According to r2SCAN, GeLu3Se2 (Immm, orthorhombic) has a volume of 22.8 Å³ per atom.
At the r2SCAN level, Ag3AuIn2La2Mg2 (C2, monoclinic) shows a volume of 23.8 Å³ per atom.
According to r2SCAN, Al7Ca2GaO14 (P1, triclinic) has a volume of 12.6 Å³ per atom.
At the HSE06 level, GaAlAsSb (Pmc21) (-0.5% biaxial strain in the (100) plane) shows a volume of 25.7 Å³ per atom.
According to PET-OMat-S (machine-learned potential), zincblende BeSe ((110) biaxial strain, ε = +1.6%) has a volume of 17.8 Å³ per atom.
According to r²SCAN+D3(BJ), BaF6Fr2Sr (Fm-3m, cubic) ((111) biaxial strain, ε = -2%) (remark: doubtful: the cell may not be fully relaxed) has a volume of 23.3 Å³ per atom.
In experiments on YO2 (P21/c), the volume is 17.16 Å³/atom (diffraction). At the r²SCAN+rVV10+SOC level, YO2 (P-1) shows a volume of 13.3 Å³ per atom.
According to r²SCAN-L, GaMgYZn2 (I-4m2, tetragonal) has a volume of 19.1 Å³ per atom.